DFT results

Bi₂S₃, nanosheet, +1.2% biaxial strain in its plane by DFT-PBEsol → mean distance to the nearest neighbour 2.775 Å, height between the outermost atoms 6.504 Å, shortest distance from S to its first shell of neighbours 2.727 Å, longest distance from S to its first shell of neighbours 2.965 Å
MgSnN2 (P3m1), at 5 GPa by DFT-HSE06 → computed band gap 0.9 eV [measured: MgSnN2 (alloy, Fm-3m) at ambient pressure: band gap = 2.3 eV]